Relaxed structures from a DFT study of Rh on Ga's site in Ga2O3 (R-3c)

They can include metastable forms and reference structures, such as a clean host or a free molecule. Learned potentials proposed many of the starting structures, and made any amorphous part.

A periodic cell (Ga31O48Rh), relaxed in r2SCAN with forces of up to 0.32 eV/Å left:
80
Lattice="-4.9855 -8.6352 0 -9.971 0 0 -4.9855 -2.8784 -8.9624" pbc="T T T"
Ga -14.954 -8.636 -8.678
Ga -9.972 -8.633 -8.669
Ga -12.458 -4.317 -8.668
Ga -7.478 -4.324 -8.668
O -13.985 -10.075 -7.85
O -8.954 -10.032 -7.864
O -16.684 -8.752 -7.851
O -14.192 -7.077 -7.851
O -14.179 -4.5 -7.862
O -6.775 -2.741 -7.863
O -11.707 -8.763 -7.847
O -9.213 -7.061 -7.845
O -11.477 -5.761 -7.847
O -6.495 -5.76 -7.847
O -9.216 -4.448 -7.845
O -11.704 -2.747 -7.847
Ga -12.457 -7.198 -7.02
Ga -7.477 -7.192 -7.02
Ga -9.971 -2.883 -7.02
Rh -4.982 -2.879 -6.886
Ga -17.433 -10.059 -6.448
Ga -12.484 -10.07 -6.447
Ga -14.946 -5.782 -6.445
Ga -9.968 -5.759 -6.434
O -15.706 -10.204 -5.606
O -10.762 -10.177 -5.568
O -13.223 -8.506 -5.605
O -8.231 -8.505 -5.604
O -15.934 -7.202 -5.604
O -10.948 -7.194 -5.602
O -13.214 -5.893 -5.603
O -8.234 -5.89 -5.603
O -10.723 -4.194 -5.603
O -5.745 -4.236 -5.568
O -13.4 -2.862 -5.566
O -8.46 -2.879 -5.602
Ga -14.954 -8.637 -4.775
Ga -9.957 -8.616 -4.77
Ga -12.449 -4.34 -4.77
Ga -7.499 -4.319 -4.769
Ga -12.462 -7.204 -4.188
Ga -7.47 -7.196 -4.188
Ga -9.973 -2.874 -4.189
Ga -4.984 -2.879 -4.145
O -11.479 -8.638 -3.364
O -6.494 -8.634 -3.362
O -14.195 -7.327 -3.361
O -9.208 -7.321 -3.364
O -11.705 -5.633 -3.363
O -6.72 -5.626 -3.364
O -8.993 -4.316 -3.364
O -4.001 -4.323 -3.361
O -11.706 -3.009 -3.364
O -6.724 -3.008 -3.36
O -9.215 -1.309 -3.362
O -4.225 -1.307 -3.36
Ga -9.968 -5.758 -2.54
Ga -4.982 -5.762 -2.535
Ga -7.48 -1.439 -2.534
Ga -2.487 -1.438 -2.535
Ga -14.955 -8.637 -1.939
Ga -9.971 -8.636 -1.945
Ga -12.46 -4.318 -1.946
Ga -7.476 -4.322 -1.945
O -13.215 -8.77 -1.126
O -8.238 -8.768 -1.131
O -10.727 -7.068 -1.129
O -5.739 -7.066 -1.126
O -13.439 -5.754 -1.129
O -8.457 -5.761 -1.128
O -10.722 -4.449 -1.13
O -5.739 -4.448 -1.127
O -8.23 -2.755 -1.13
O -3.249 -2.753 -1.126
O -10.954 -1.442 -1.126
O -5.963 -1.442 -1.125
Ga -12.462 -7.196 -0.308
Ga -7.477 -7.201 -0.309
Ga -9.968 -2.879 -0.309
Ga -4.984 -2.88 -0.298

A periodic cell (Ga31O48Rh, charge +2, atomic moments summing to 1.9 μB), relaxed in r2SCAN with forces of up to 0.25 eV/Å left:
80
Lattice="-4.9855 -8.6352 0 -9.971 0 0 -4.9855 -2.8784 -8.9624" pbc="T T T"
Ga -14.951 -8.641 -8.674
Ga -10.002 -8.607 -8.692
Ga -7.488 -4.368 -8.703
Ga -12.426 -4.301 -8.706
O -13.949 -10.091 -7.854
O -16.703 -8.766 -7.855
O -14.196 -7.048 -7.858
O -11.485 -5.743 -7.853
O -9.201 -4.452 -7.85
O -9.043 -10.082 -7.834
O -11.72 -8.786 -7.835
O -9.223 -7.067 -7.849
O -6.47 -5.759 -7.843
O -14.192 -4.394 -7.824
O -6.651 -2.796 -7.843
O -11.712 -2.734 -7.838
Ga -12.451 -7.182 -7.023
Ga -7.492 -7.191 -7.024
Ga -9.959 -2.896 -7.023
Rh -4.985 -2.889 -6.892
Ga -17.37 -10.046 -6.434
Ga -12.517 -10.025 -6.417
Ga -14.959 -5.836 -6.422
Ga -9.97 -5.756 -6.43
O -15.675 -10.208 -5.604
O -10.745 -10.209 -5.588
O -13.234 -8.477 -5.601
O -8.242 -8.53 -5.627
O -15.953 -7.226 -5.602
O -10.954 -7.195 -5.607
O -13.223 -5.869 -5.622
O -8.229 -5.893 -5.607
O -10.727 -4.184 -5.607
O -5.721 -4.215 -5.595
O -8.429 -2.88 -5.626
O -13.445 -2.845 -5.605
Ga -9.952 -8.599 -4.764
Ga -12.446 -4.347 -4.759
Ga -7.512 -4.322 -4.759
Ga -14.954 -8.637 -4.75
Ga -12.462 -7.204 -4.183
Ga -7.468 -7.194 -4.182
Ga -9.976 -2.875 -4.184
Ga -4.993 -2.877 -4.044
O -11.468 -8.646 -3.38
O -6.497 -8.638 -3.355
O -14.197 -7.323 -3.356
O -9.199 -7.326 -3.362
O -11.713 -5.636 -3.361
O -6.718 -5.614 -3.378
O -8.996 -4.308 -3.363
O -4.005 -4.332 -3.367
O -11.72 -3.014 -3.379
O -6.741 -3.002 -3.36
O -9.216 -1.311 -3.356
O -4.213 -1.301 -3.367
Ga -9.969 -5.76 -2.55
Ga -4.993 -5.77 -2.537
Ga -7.485 -1.422 -2.538
Ga -2.475 -1.446 -2.54
Ga -14.954 -8.634 -1.941
Ga -9.952 -8.636 -1.945
Ga -12.47 -4.338 -1.945
Ga -7.488 -4.305 -1.944
O -13.217 -8.751 -1.114
O -8.21 -8.773 -1.104
O -10.703 -7.074 -1.127
O -5.752 -7.073 -1.109
O -13.457 -5.773 -1.103
O -8.467 -5.737 -1.129
O -10.74 -4.475 -1.131
O -5.749 -4.444 -1.136
O -3.25 -2.764 -1.139
O -8.242 -2.731 -1.106
O -10.936 -1.45 -1.108
O -5.954 -1.439 -1.137
Ga -12.426 -7.193 -0.331
Ga -7.498 -7.166 -0.34
Ga -9.984 -2.925 -0.343
Ga -4.985 -2.882 -0.302

A periodic cell (Ga31O48Rh, charge +4), relaxed in r2SCAN with forces of up to 0.25 eV/Å left:
80
Lattice="-4.9855 -8.6352 0 -9.971 0 0 -4.9855 -2.8784 -8.9624" pbc="T T T"
Ga -14.952 -8.634 -8.657
Ga -10.018 -8.593 -8.702
Ga -7.492 -4.383 -8.7
Ga -12.395 -4.299 -8.702
O -13.939 -10.089 -7.843
O -9.096 -10.129 -7.83
O -16.714 -8.777 -7.846
O -11.724 -8.788 -7.819
O -9.233 -7.075 -7.843
O -14.203 -7.027 -7.849
O -6.461 -5.758 -7.822
O -11.48 -5.738 -7.841
O -9.198 -4.458 -7.842
O -14.188 -4.315 -7.811
O -6.607 -2.812 -7.828
O -11.717 -2.719 -7.825
Ga -12.456 -7.165 -7.014
Ga -7.509 -7.198 -7.018
Ga -9.947 -2.902 -7.019
Rh -4.978 -2.877 -6.865
Ga -17.328 -10.039 -6.407
Ga -12.543 -9.986 -6.392
Ga -14.988 -5.867 -6.394
Ga -9.973 -5.76 -6.414
O -15.644 -10.214 -5.589
O -10.756 -10.224 -5.586
O -8.265 -8.552 -5.64
O -13.246 -8.447 -5.584
O -15.977 -7.247 -5.587
O -10.968 -7.193 -5.594
O -8.23 -5.901 -5.6
O -13.242 -5.837 -5.636
O -10.718 -4.174 -5.597
O -5.712 -4.208 -5.593
O -8.401 -2.884 -5.639
O -13.433 -2.838 -5.611
Ga -14.958 -8.635 -4.727
Ga -9.959 -8.592 -4.745
Ga -12.434 -4.347 -4.74
Ga -7.515 -4.332 -4.743
Ga -12.464 -7.203 -4.163
Ga -7.474 -7.191 -4.163
Ga -9.98 -2.875 -4.163
Ga -4.995 -2.877 -3.997
O -11.476 -8.646 -3.361
O -9.203 -7.331 -3.352
O -11.719 -5.636 -3.351
O -6.72 -5.614 -3.367
O -8.994 -4.302 -3.353
O -4.002 -4.333 -3.364
O -11.722 -3.012 -3.365
O -6.744 -3.002 -3.356
O -4.217 -1.297 -3.36
O -6.502 -8.64 -3.339
O -14.201 -7.323 -3.339
O -9.215 -1.308 -3.341
Ga -9.97 -5.757 -2.545
Ga -4.996 -5.769 -2.537
Ga -7.487 -1.428 -2.533
Ga -2.48 -1.448 -2.537
Ga -14.963 -8.634 -1.931
Ga -9.949 -8.634 -1.931
Ga -12.473 -4.34 -1.93
Ga -7.494 -4.298 -1.932
O -8.205 -8.777 -1.084
O -13.23 -8.738 -1.079
O -10.688 -7.073 -1.117
O -5.765 -7.081 -1.084
O -13.467 -5.776 -1.088
O -8.475 -5.721 -1.118
O -10.75 -4.484 -1.119
O -5.749 -4.443 -1.133
O -3.248 -2.762 -1.131
O -8.241 -2.716 -1.084
O -10.924 -1.445 -1.075
O -5.955 -1.436 -1.13
Ga -9.989 -2.944 -0.353
Ga -12.402 -7.176 -0.347
Ga -7.521 -7.15 -0.345
Ga -4.983 -2.881 -0.292

A periodic cell (Ga31O48Rh, charge +4, atomic moments summing to 3.7 μB), relaxed in r2SCAN with forces of up to 0.19 eV/Å left:
80
Lattice="-4.9855 -8.6352 0 -9.971 0 0 -4.9855 -2.8784 -8.9624" pbc="T T T"
Ga -14.953 -8.636 -8.664
Ga -10.017 -8.602 -8.715
Ga -7.486 -4.378 -8.71
Ga -12.405 -4.297 -8.711
O -13.943 -10.09 -7.859
O -16.716 -8.778 -7.858
O -9.229 -7.079 -7.852
O -14.201 -7.035 -7.86
O -11.479 -5.738 -7.851
O -9.196 -4.455 -7.852
O -9.081 -10.125 -7.821
O -11.721 -8.791 -7.838
O -6.463 -5.757 -7.839
O -14.189 -4.342 -7.813
O -6.625 -2.805 -7.818
O -11.72 -2.721 -7.834
Ga -12.452 -7.175 -7.03
Ga -7.498 -7.196 -7.029
Ga -9.952 -2.896 -7.032
Rh -4.981 -2.881 -6.889
Ga -17.344 -10.043 -6.413
Ga -12.535 -10.001 -6.412
Ga -14.977 -5.861 -6.413
Ga -9.971 -5.761 -6.426
O -15.654 -10.215 -5.6
O -10.758 -10.227 -5.597
O -13.24 -8.462 -5.599
O -8.254 -8.541 -5.636
O -15.966 -7.243 -5.6
O -10.961 -7.199 -5.61
O -13.234 -5.858 -5.637
O -8.226 -5.899 -5.612
O -10.722 -4.181 -5.606
O -5.703 -4.211 -5.6
O -8.416 -2.884 -5.64
O -13.44 -2.838 -5.606
Ga -9.958 -8.601 -4.766
Ga -12.446 -4.347 -4.764
Ga -7.508 -4.327 -4.761
Ga -14.952 -8.637 -4.739
Ga -12.461 -7.205 -4.181
Ga -7.469 -7.194 -4.178
Ga -9.973 -2.875 -4.177
Ga -4.987 -2.879 -4.025
O -11.467 -8.648 -3.379
O -6.496 -8.638 -3.352
O -14.197 -7.324 -3.351
O -9.2 -7.327 -3.366
O -11.714 -5.636 -3.362
O -6.717 -5.612 -3.379
O -8.991 -4.304 -3.366
O -3.997 -4.335 -3.366
O -11.72 -3.012 -3.383
O -6.74 -3.002 -3.366
O -4.21 -1.298 -3.364
O -9.213 -1.309 -3.35
Ga -9.967 -5.754 -2.557
Ga -4.995 -5.771 -2.544
Ga -7.484 -1.423 -2.538
Ga -2.471 -1.445 -2.542
Ga -14.956 -8.637 -1.935
Ga -9.945 -8.642 -1.945
Ga -12.477 -4.344 -1.942
Ga -7.488 -4.294 -1.945
O -8.203 -8.775 -1.096
O -13.221 -8.743 -1.095
O -10.684 -7.075 -1.13
O -5.762 -7.084 -1.098
O -13.465 -5.782 -1.097
O -8.475 -5.721 -1.134
O -10.749 -4.485 -1.134
O -5.748 -4.443 -1.143
O -3.25 -2.766 -1.137
O -8.244 -2.721 -1.095
O -10.933 -1.452 -1.098
O -5.955 -1.436 -1.139
Ga -12.402 -7.183 -0.356
Ga -7.517 -7.149 -0.357
Ga -9.991 -2.941 -0.356
Ga -4.989 -2.88 -0.306

A periodic cell (Ga31O48Rh, charge -1, atomic moments summing to 1 μB), relaxed in r2SCAN with forces of up to 0.28 eV/Å left:
80
Lattice="-4.9855 -8.6352 0 -9.971 0 0 -4.9855 -2.8784 -8.9624" pbc="T T T"
Ga -14.969 -8.621 -8.667
Ga -9.975 -8.644 -8.662
Ga -12.454 -4.317 -8.668
Ga -7.497 -4.319 -8.672
O -8.906 -9.994 -7.891
O -11.712 -8.75 -7.854
O -14.155 -4.544 -7.89
O -6.951 -2.71 -7.92
O -14.043 -10.038 -7.835
O -16.676 -8.744 -7.834
O -14.193 -7.081 -7.841
O -9.213 -7.061 -7.847
O -11.479 -5.769 -7.849
O -6.506 -5.756 -7.849
O -9.242 -4.453 -7.849
O -11.703 -2.755 -7.837
Ga -12.461 -7.2 -7.016
Ga -7.475 -7.195 -7.018
Ga -9.968 -2.873 -7.015
Rh -4.975 -2.886 -6.945
Ga -12.466 -10.093 -6.475
Ga -14.938 -5.758 -6.45
Ga -17.461 -10.088 -6.43
Ga -9.965 -5.76 -6.44
O -15.704 -10.206 -5.597
O -10.764 -10.161 -5.575
O -13.214 -8.517 -5.608
O -8.231 -8.501 -5.602
O -15.926 -7.197 -5.604
O -10.946 -7.191 -5.602
O -13.205 -5.889 -5.596
O -8.231 -5.89 -5.606
O -10.704 -4.202 -5.592
O -8.459 -2.879 -5.594
O -5.743 -4.265 -5.543
O -13.283 -2.829 -5.408
Ga -14.949 -8.639 -4.787
Ga -9.964 -8.627 -4.779
Ga -7.482 -4.321 -4.773
Ga -12.422 -4.337 -4.742
Ga -12.467 -7.204 -4.199
Ga -7.469 -7.202 -4.198
Ga -9.962 -2.87 -4.19
Ga -4.952 -2.884 -4.216
O -11.49 -8.63 -3.357
O -6.489 -8.637 -3.37
O -14.196 -7.329 -3.365
O -9.216 -7.314 -3.381
O -11.697 -5.636 -3.363
O -8.982 -4.324 -3.371
O -6.698 -3.014 -3.366
O -9.209 -1.303 -3.361
O -4.245 -1.305 -3.356
O -6.724 -5.643 -3.346
O -3.995 -4.322 -3.341
O -11.652 -3.015 -3.29
Ga -9.964 -5.757 -2.533
Ga -4.974 -5.762 -2.534
Ga -7.474 -1.454 -2.541
Ga -2.498 -1.436 -2.545
Ga -9.994 -8.637 -1.962
Ga -7.465 -4.332 -1.956
Ga -14.956 -8.637 -1.933
Ga -12.456 -4.309 -1.938
O -8.268 -8.769 -1.185
O -8.226 -2.771 -1.155
O -13.212 -8.775 -1.13
O -10.743 -7.066 -1.132
O -5.744 -7.065 -1.129
O -8.461 -5.765 -1.127
O -13.434 -5.745 -1.145
O -5.737 -4.455 -1.119
O -10.716 -4.446 -1.116
O -3.256 -2.747 -1.116
O -10.963 -1.431 -1.12
O -5.973 -1.447 -1.121
Ga -12.474 -7.191 -0.296
Ga -7.502 -7.22 -0.313
Ga -9.961 -2.863 -0.303
Ga -4.991 -2.884 -0.295

A periodic cell (Ga31O48Rh, charge +1, atomic moments summing to 1 μB), relaxed in r2SCAN with forces of up to 0.20 eV/Å left:
80
Lattice="-4.9855 -8.6352 0 -9.971 0 0 -4.9855 -2.8784 -8.9624" pbc="T T T"
Ga -14.954 -8.638 -8.676
Ga -9.985 -8.622 -8.678
Ga -12.439 -4.31 -8.683
Ga -7.48 -4.349 -8.683
O -13.965 -10.082 -7.852
O -8.996 -10.062 -7.854
O -16.696 -8.761 -7.854
O -14.194 -7.062 -7.854
O -11.713 -8.774 -7.84
O -9.217 -7.065 -7.846
O -11.479 -5.754 -7.849
O -6.482 -5.762 -7.841
O -9.208 -4.451 -7.847
O -14.176 -4.443 -7.846
O -6.711 -2.778 -7.846
O -11.706 -2.738 -7.842
Ga -12.454 -7.189 -7.021
Ga -7.484 -7.193 -7.02
Ga -9.965 -2.889 -7.022
Rh -4.985 -2.881 -6.9
Ga -17.404 -10.049 -6.441
Ga -12.5 -10.043 -6.432
Ga -14.952 -5.805 -6.438
Ga -9.969 -5.758 -6.432
O -15.694 -10.206 -5.606
O -10.75 -10.195 -5.584
O -13.229 -8.492 -5.602
O -8.234 -8.514 -5.612
O -15.941 -7.209 -5.602
O -10.951 -7.195 -5.604
O -13.22 -5.884 -5.612
O -8.231 -5.889 -5.605
O -10.726 -4.189 -5.606
O -5.731 -4.217 -5.586
O -13.429 -2.861 -5.595
O -8.444 -2.878 -5.616
Ga -14.956 -8.636 -4.763
Ga -9.953 -8.609 -4.769
Ga -12.449 -4.346 -4.768
Ga -7.506 -4.319 -4.766
Ga -12.463 -7.205 -4.185
Ga -7.469 -7.194 -4.186
Ga -9.977 -2.875 -4.188
Ga -4.989 -2.878 -4.085
O -11.472 -8.644 -3.375
O -6.496 -8.635 -3.359
O -14.197 -7.326 -3.358
O -9.204 -7.324 -3.361
O -11.71 -5.635 -3.361
O -6.719 -5.617 -3.373
O -8.996 -4.311 -3.363
O -4.004 -4.33 -3.365
O -11.717 -3.012 -3.376
O -6.733 -3.003 -3.36
O -9.216 -1.31 -3.361
O -4.216 -1.305 -3.362
Ga -9.97 -5.758 -2.544
Ga -4.99 -5.769 -2.534
Ga -7.484 -1.427 -2.535
Ga -2.478 -1.442 -2.535
Ga -14.956 -8.637 -1.941
Ga -9.961 -8.635 -1.944
Ga -12.465 -4.329 -1.945
Ga -7.483 -4.312 -1.944
O -13.215 -8.763 -1.124
O -8.222 -8.769 -1.112
O -10.716 -7.071 -1.127
O -5.748 -7.071 -1.118
O -13.449 -5.764 -1.116
O -8.463 -5.748 -1.128
O -10.731 -4.46 -1.129
O -5.744 -4.447 -1.13
O -3.25 -2.759 -1.131
O -8.235 -2.743 -1.115
O -10.946 -1.449 -1.121
O -5.957 -1.441 -1.131
Ga -12.447 -7.198 -0.321
Ga -7.487 -7.179 -0.321
Ga -9.975 -2.899 -0.321
Ga -4.984 -2.882 -0.299

A periodic cell (Ga31O48Rh, charge +3, atomic moments summing to 2.8 μB), relaxed in r2SCAN with forces of up to 0.21 eV/Å left:
80
Lattice="-4.9855 -8.6352 0 -9.971 0 0 -4.9855 -2.8784 -8.9624" pbc="T T T"
Ga -14.953 -8.637 -8.672
Ga -10.016 -8.597 -8.716
Ga -7.489 -4.379 -8.717
Ga -12.405 -4.298 -8.712
O -13.943 -10.09 -7.858
O -16.714 -8.778 -7.858
O -9.23 -7.079 -7.853
O -14.199 -7.036 -7.861
O -11.482 -5.74 -7.854
O -9.196 -4.456 -7.853
O -9.081 -10.124 -7.82
O -11.72 -8.792 -7.836
O -6.465 -5.757 -7.839
O -14.189 -4.347 -7.81
O -6.622 -2.806 -7.818
O -11.72 -2.721 -7.837
Ga -12.451 -7.174 -7.025
Ga -7.502 -7.197 -7.026
Ga -9.953 -2.9 -7.026
Rh -4.979 -2.879 -6.885
Ga -17.341 -10.041 -6.414
Ga -12.54 -10.001 -6.409
Ga -14.976 -5.862 -6.415
Ga -9.969 -5.76 -6.426
O -15.654 -10.212 -5.6
O -10.76 -10.225 -5.596
O -13.243 -8.459 -5.599
O -8.255 -8.543 -5.638
O -15.965 -7.241 -5.6
O -10.959 -7.199 -5.609
O -13.235 -5.856 -5.635
O -8.226 -5.898 -5.61
O -10.721 -4.181 -5.61
O -5.705 -4.211 -5.601
O -8.412 -2.884 -5.639
O -13.438 -2.84 -5.605
Ga -9.954 -8.599 -4.758
Ga -12.437 -4.35 -4.756
Ga -7.513 -4.327 -4.756
Ga -14.955 -8.636 -4.738
Ga -12.462 -7.204 -4.178
Ga -7.471 -7.194 -4.178
Ga -9.976 -2.875 -4.179
Ga -4.986 -2.877 -4.02
O -11.471 -8.648 -3.379
O -6.498 -8.638 -3.352
O -9.199 -7.329 -3.363
O -11.716 -5.639 -3.361
O -6.717 -5.613 -3.381
O -8.994 -4.304 -3.364
O -4 -4.336 -3.368
O -11.72 -3.014 -3.381
O -6.738 -3.002 -3.365
O -9.213 -1.31 -3.351
O -4.212 -1.298 -3.366
O -14.198 -7.324 -3.349
Ga -9.968 -5.758 -2.558
Ga -4.996 -5.77 -2.544
Ga -7.483 -1.423 -2.541
Ga -2.473 -1.448 -2.545
Ga -14.958 -8.636 -1.94
Ga -9.944 -8.639 -1.946
Ga -12.473 -4.342 -1.946
Ga -7.491 -4.295 -1.947
O -8.202 -8.774 -1.095
O -13.223 -8.742 -1.094
O -10.683 -7.075 -1.132
O -5.761 -7.082 -1.097
O -13.463 -5.782 -1.096
O -8.473 -5.72 -1.132
O -10.748 -4.484 -1.132
O -5.749 -4.442 -1.144
O -3.25 -2.766 -1.142
O -8.244 -2.719 -1.097
O -10.931 -1.449 -1.096
O -5.954 -1.437 -1.14
Ga -12.397 -7.184 -0.359
Ga -7.519 -7.147 -0.359
Ga -9.992 -2.939 -0.36
Ga -4.984 -2.881 -0.304

A periodic cell (Ga75O114Rh), relaxed in r2SCAN:
190
Lattice="7.4783 10.0743 4.4812 12.4638 -1.4392 -4.4812 -4.9855 11.5135 -4.4812" pbc="T T T"
O 8.251 8.458 -7.856
O 5.692 10.212 -7.857
O 8.49 11.551 -7.857
Rh 7.478 10.074 -6.887
Ga 7.486 7.175 -6.446
Ga 4.963 11.516 -6.446
Ga 9.984 11.53 -6.447
O 9.215 4.444 -5.601
O 6.498 5.752 -5.603
O 11.484 5.756 -5.601
O 4.225 7.064 -5.599
O 9.216 7.063 -5.599
O 6.719 8.724 -5.566
O 1.735 8.763 -5.601
O 11.711 8.761 -5.599
O 4.001 10.074 -5.599
O 9.026 10.092 -5.565
O 1.734 11.384 -5.601
O 6.688 11.406 -5.565
O 11.711 11.386 -5.603
O 4.224 13.084 -5.603
O 9.216 13.085 -5.599
O 6.497 14.396 -5.599
O 11.484 14.393 -5.601
O 9.214 15.702 -5.601
Ga 7.478 4.314 -4.777
Ga 12.463 4.315 -4.777
Ga -0.002 8.636 -4.777
Ga 4.963 8.633 -4.767
Ga 9.983 8.616 -4.767
Ga 2.49 12.953 -4.777
Ga 7.487 12.972 -4.767
Ga 12.466 12.954 -4.777
Ga 9.972 17.27 -4.777
Ga 12.458 1.441 -4.186
Ga 4.986 5.756 -4.188
Ga 9.97 5.751 -4.187
Ga -2.49 10.078 -4.186
Ga 2.488 10.077 -4.186
Ga 12.464 10.075 -4.188
Ga 4.984 14.391 -4.188
Ga 9.976 14.394 -4.186
Ga 12.464 18.704 -4.186
Ga 7.478 10.074 -4.134
O 8.443 0.001 -3.362
O 10.724 1.313 -3.358
O 8.233 3.008 -3.362
O 13.218 3.014 -3.361
O 5.965 4.317 -3.362
O 10.95 4.317 -3.361
O 3.25 5.629 -3.361
O 8.234 5.626 -3.361
O 13.219 5.629 -3.361
O 0.758 7.325 -3.361
O 5.741 7.326 -3.36
O 10.726 7.322 -3.358
O -1.506 8.632 -3.361
O 3.47 8.637 -3.359
O 8.462 8.63 -3.355
O 13.442 8.635 -3.361
O 0.756 9.946 -3.361
O 5.736 9.944 -3.355
O 10.726 9.944 -3.36
O -1.733 11.644 -3.358
O 3.248 11.644 -3.361
O 8.236 11.648 -3.354
O 13.219 11.642 -3.362
O 0.981 12.953 -3.362
O 5.967 12.952 -3.36
O 10.952 12.952 -3.361
O -1.728 14.275 -3.362
O 3.249 14.262 -3.362
O 8.238 14.263 -3.358
O 13.22 14.261 -3.362
O 15.719 15.946 -3.362
O 5.742 15.959 -3.361
O 10.728 15.959 -3.36
O 8.457 17.268 -3.361
O 13.443 17.266 -3.358
O 10.722 18.575 -3.36
Ga 4.984 2.88 -2.535
Ga 9.97 2.88 -2.535
Ga 14.955 2.885 -2.538
Ga -2.487 7.193 -2.538
Ga 2.492 7.194 -2.533
Ga 7.478 7.19 -2.532
Ga 12.465 7.196 -2.533
Ga 0.002 11.513 -2.535
Ga 4.981 11.516 -2.532
Ga 9.975 11.515 -2.532
Ga 14.955 11.511 -2.535
Ga 2.494 15.831 -2.535
Ga 7.477 15.832 -2.533
Ga 12.462 15.829 -2.535
Ga 9.965 20.144 -2.537
Ga 4.984 0.001 -1.945
Ga 2.494 4.32 -1.948
Ga 7.477 4.317 -1.948
Ga 12.462 4.32 -1.948
Ga 0.002 8.634 -1.948
Ga 4.985 8.633 -1.939
Ga 9.972 8.635 -1.939
Ga 14.953 8.635 -1.948
Ga 2.492 12.953 -1.948
Ga 7.477 12.953 -1.939
Ga 12.464 12.952 -1.948
Ga 17.448 12.95 -1.945
Ga 0.001 17.27 -1.945
Ga 4.986 17.267 -1.947
Ga 9.969 17.268 -1.948
O 4.227 1.57 -1.121
O 1.513 2.885 -1.129
O 6.496 2.879 -1.121
O -0.758 4.188 -1.121
O 4.231 4.191 -1.123
O 9.213 4.188 -1.121
O 1.736 5.887 -1.12
O 6.721 5.886 -1.121
O 11.706 5.886 -1.121
O 16.693 5.884 -1.12
O 4.004 7.196 -1.12
O 8.991 7.195 -1.119
O 13.974 7.195 -1.12
O 1.737 8.506 -1.121
O 6.723 8.506 -1.121
O 11.707 8.505 -1.12
O 16.686 8.503 -1.129
O 4.228 10.203 -1.12
O 9.213 10.204 -1.121
O 14.196 10.203 -1.123
O 1.513 11.514 -1.121
O 6.498 11.511 -1.121
O 11.483 11.513 -1.121
O 16.467 11.51 -1.12
O 4.229 12.823 -1.121
O 9.215 12.823 -1.12
O 14.199 12.821 -1.121
O 1.738 14.521 -1.121
O 6.722 14.521 -1.12
O 11.707 14.519 -1.121
O 4.006 15.827 -1.123
O 8.991 15.83 -1.121
O 1.739 17.141 -1.12
O 6.723 17.139 -1.12
O 4.234 18.833 -1.129
O 6.498 20.149 -1.12
Ga 2.486 1.44 -0.302
Ga 4.984 5.757 -0.294
Ga 9.971 5.756 -0.294
Ga 2.492 10.074 -0.294
Ga 7.478 10.074 -0.288
Ga 12.463 10.073 -0.294
Ga 17.45 10.067 -0.302
Ga 4.986 14.392 -0.294
Ga 9.971 14.392 -0.294
Ga 2.497 18.713 -0.301
Ga 4.987 2.881 0.293
Ga 2.491 7.196 0.296
Ga 7.478 7.195 0.297
Ga 12.464 7.194 0.296
Ga 4.984 11.514 0.296
Ga 9.971 11.514 0.296
Ga 14.953 11.513 0.294
Ga 2.494 15.828 0.293
Ga 7.479 15.832 0.296
O 5.744 4.449 1.12
O 3.474 5.759 1.12
O 8.459 5.754 1.118
O 5.741 7.067 1.119
O 10.728 7.066 1.118
O 3.247 8.764 1.118
O 8.232 8.764 1.12
O 13.216 8.764 1.121
O 5.966 10.076 1.12
O 10.95 10.073 1.119
O 3.247 11.384 1.118
O 8.236 11.383 1.12
O 13.217 11.385 1.12
O 5.742 13.082 1.119
O 10.728 13.083 1.118
O 3.473 14.388 1.12
O 8.459 14.393 1.118
O 5.744 15.699 1.12
Ga 4.985 8.637 1.946
Ga 9.969 8.634 1.946
Ga 7.48 12.951 1.946
Ga 7.478 10.074 2.545
O 6.494 8.635 3.36
O 9.216 9.941 3.359
O 6.723 11.645 3.359
